Task: estimate the DFT-PBE result for NaCl-type GdN (+0.5% biaxial strain in the (110) plane).
Answer: maximum local spin moment 6.804 μB, strain-induced change in total energy 0.657 meV per atom and average in-plane stress (tensile positive) 1.599 GPa
Experiment gives GdN (Fm-3m) an ordered moment of 7 μB (film, 79.4 nm, for Gd, SQUID saturation magnetisation).

Task: estimate the DFT-PBE result for CuCo in C2/m (+1.6% uniaxial strain along [100], other dimensions held).
Answer: maximum local spin moment 1.614 μB, strain-induced change in total energy 2.370 meV per atom and applied uniaxial stress (σ > 0 for tension) 4.064 GPa

Task: estimate the PBE+U result for Mn3CoCu2O8 in P2/c.
Answer: maximum local spin moment 3.920 μB

Q: What does DFT-PBE give for Al2FeF9 in P-3m1 (+1% biaxial strain in the (0001) plane)?
A: The maximum local spin moment is 4.186 μB, the strain-induced change in total energy is 1.159 meV per atom and the average in-plane stress (tensile positive) is 1.572 GPa.